| Formula | Space group | Case | Theory | Remark | Result | experimental value |
|---|---|---|---|---|---|---|
| ordered Hf0.75Zr0.25N | C2/m | +1% axial strain in the [001] direction | DFT (PBEsol) | - | V/N 11.5 Å^3/atom | - |
| Mg2SnSiO6 | R3 | - | PBE+D3(BJ) | - | formation enthalpy -2.45 eV per atom | - |
| S | P3221 | - | PBEsol+D3 | - | V/N 21.6 Å^3/atom | S (Fddd): volume = 25.52 Å³/atom (diffraction) |
| In4Ga4P5As3 | Cm | -0.8% axial strain in the [010] direction | SevenNet-l3i5 (machine-learned potential) | - | V/N 24.6 Å^3/atom | - |
| NbCr2Ta3C6 | P3 | - | SevenNet-0 (machine-learned potential) | without LO-TO splitting | highest optical phonon frequency at Γ 736 cm-1 | - |
| Na3TaS4 | P-43m | - | DFT (PBEsol) | - | formation enthalpy -1.07 eV per atom | - |
| Fe2CoCu | Cmmm | - | DFT (PBEsol) | - | theoretical band gap 0.00 eV | - |
| RuFe2Pt | P4/mmm | - | SCAN | not the ground state; doubtful: it includes the strain energy of another functional's geometry | formation enthalpy -0.07 eV per atom | - |